Calculated properties

Ti-Cu-Ga compound Ti2Cu3Ga (space group P4/mmm, No. 123)
functional: rVV10
atomic volume: 14.5 A^3/atom

Ta-Al compound Ta3Al5 (space group Pmmm, No. 47)
functional: MACE-MPA-0 (machine-learned potential)
atomic volume: 16.2 A^3/atom

1T-HfSe2
functional: r²SCAN+D3(BJ)
atomic volume: 25.2 A^3/atom

Be2SSe (space group Imma, No. 74)
functional: LDA
atomic volume: 16.4 A^3/atom

cadmium platinum silicide Cd2Pt3Si (space group R-3m, No. 166)
functional: SevenNet-0 (machine-learned potential)
atomic volume: 17.0 A^3/atom

Mg5Se4Te (space group R3m)
functional: SevenNet-0 (machine-learned potential)
atomic volume: 28.3 A^3/atom

lithium lead antimonide LiPbSb (space group F-43m, No. 216)
functional: PET-MAD-S 1.6 (machine-learned potential)
atomic volume: 31.7 A^3/atom

chalcopyrite AgInSe2 (space group I-42d)
functional: LDA
atomic volume: 27.2 A^3/atom
measured: volume = 27.27 Å³/atom (diffraction)

platinum rhodium boride PtRhB2 (space group I-4m2, No. 119), P = 1.5 GPa
functional: r²SCAN+D3(BJ)+SOC
atomic volume: 13.1 A^3/atom

manganese iron zinc nitride MnFe2ZnN (space group P4/mmm, No. 123), +1% biaxial strain parallel to (110)
functional: HSE
atomic volume: 11.9 A^3/atom

Zr-Cu-Pd-Al compound Zr4Cu3PdAl4 (space group P2/m, No. 10)
functional: SevenNet-l3i5 (machine-learned potential)
atomic volume: 16.7 A^3/atom

Sc-Zr-Hg compound Sc4ZrHg (space group P4/mmm, No. 123)
functional: r²SCAN
atomic volume: 23.5 A^3/atom

Ga4Sb2SnTe (space group I-42m, No. 121)
functional: PET-OMat-S (machine-learned potential)
atomic volume: 30.7 A^3/atom

Zr-Au-Al compound ZrAuAl (space group P6_3mc, No. 186)
functional: r²SCAN
atomic volume: 18.8 A^3/atom

lanthanum platinum silicide LaPt2Si (space group R-3m, No. 166)
functional: vdW-DF2
atomic volume: 22.3 A^3/atom

lanthanum copper zinc silicide La2CuZnSi2 (space group P-6m2, No. 187)
functional: PET-OMAD-S (machine-learned potential)
atomic volume: 21.1 A^3/atom